Computed values

## B3AlP3As in Pmm2
r2SCAN results
volume: 14.1 Å^3/atom

## YRh2B2C in Fmmm
OFR2 results
volume: 12.2 Å^3/atom

## cubic BaSrNb2O6 in Fm-3m, at 2.5 GPa
PET-OMat-S (machine-learned potential) results
volume: 13.8 Å^3/atom

## K2NiF4-type rubidium tetrafluoromanganate(II)
rMS-RPBEl results
remark: not the ground state
volume: 19.6 Å^3/atom

## monoclinic K2SnMg2Te4 in C2/m
PBEsol results
volume: 33.7 Å^3/atom

## orthorhombic MoW2N6 in C222, at 1.5 GPa
optB88-vdW results
volume: 20.7 Å^3/atom

## NiCN2 in R-3m
PBEsol results
volume: 9.3 Å^3/atom
measured: NiCN2 (P63/mmc): volume = 9.98 Å³/atom (293 K, diffraction)

## trigonal MoTa2W3 in P-3m1
PBEsol results
volume: 16.2 Å^3/atom

## rock-salt TiC in Fm-3m, -0.75% uniaxial strain along [001]
PBEsol results
volume: 9.8 Å^3/atom
measured: unstrained TiC (Fm-3m): volume = 10.13 Å³/atom (diffraction)

## rhombohedral In7PAs6 in R3m, -1% uniaxial strain along [11-20]
SevenNet-0+D3(BJ) (machine-learned potential) results
volume: 27.9 Å^3/atom

## orthorhombic La2CdO2 in Fmmm
r2SCAN results
volume: 22.9 Å^3/atom

## Sr4SbAs in Cmcm
LDA results
volume: 32.3 Å^3/atom

## tetragonal Sr2ZnGa3Al4 in P-4m2
r2SCAN results
volume: 21.0 Å^3/atom

## tetragonal CsRbHgGeSe4 in I-4
PBEsol results
volume: 32.7 Å^3/atom

## Nb2W3 in R-3m
PBEsol results
volume: 16.3 Å^3/atom

## cubic HfNbCr4 in F-43m, +3% biaxial strain in the (110) plane
MACE-MPA-0 (machine-learned potential) results
volume: 15.0 Å^3/atom

## monoclinic LaLuNb2O8 in Cm
PBEsol results
volume: 13.2 Å^3/atom

## tetragonal LaCuBN in P4/nmm
PET-OMAD-S (machine-learned potential) results
volume: 13.4 Å^3/atom

## rhombohedral NaGeP in R3m
r2SCAN results
volume: 21.6 Å^3/atom

## rhombohedral Mg5Zn in R32
PBEsol results
volume: 20.7 Å^3/atom

## CsNa2InCl6 in R3
B3PW91 results
volume: 30.4 Å^3/atom

## orthorhombic K4Cu4SeS3 in Imm2
PBEsol results
volume: 21.6 Å^3/atom

## trigonal HfSn3SSe7 in P3m1
PET-OMat-S+D3(BJ) (machine-learned potential) results
volume: 25.0 Å^3/atom

## tetragonal FePt2Ni in P4/mmm, +0.5% biaxial strain in the (001) plane
PET-OMat-S (machine-learned potential) results
volume: 13.7 Å^3/atom